compound, symmetry, case, theory, result, expt.
tetragonal Al2Ni3Mo, "P4/mmm, no. 123", -, optPBE-vdW, electronic density of states near the Fermi level (within about 0.4 eV) 0.700 states/eV per atom, -
orthorhombic AlFe2Zr2, "Immm, no. 71", +3% uniaxial strain along [100], HSE12, frequency of the lowest Γ-point optical mode (negative values denote imaginary frequencies) 154.1 cm-1, -
rock-salt PbS, -, -, r²SCAN, Voigt–Reuss–Hill shear modulus 32.29 GPa; isotropic Young's modulus in the Voigt–Reuss–Hill (VRH) scheme 81.75 GPa; elastic stiffness coefficient c11 138.9 GPa; elastic stiffness coefficient c12 17.75 GPa; elastic stiffness coefficient c44 20.60 GPa; Hill-averaged Poisson ratio 0.266, "shear modulus = 32.6 GPa (galena, isotropic mean value for mineral), Young's modulus = 83.3 GPa (galena), C11 = 124 GPa, C12 = 29.8 GPa (galena, single crystal, 298 K), C44 = 23 GPa (300 K), Poisson's ratio = 0.28 (rock salt, ultrasonic sound velocity)"
tetragonal InRu2Lu3, "P4/mmm, no. 123", -, PET-MAD-S 1.6 (machine-learned potential), ω_max(Γ) of the simulation cell 181.7 cm-1, -